Calculated properties

## face-centered cubic iridium
SCAN results
volume: 14 Å3/atom
experiment: volume 14.15 Å³/atom (diffraction)

## monoclinic SnHfS4 (P2/m, No. 10), (100) plane strained biaxially by +3%
SevenNet-l3i5+D3(BJ) (machine-learned potential) results
volume: 23 Å3/atom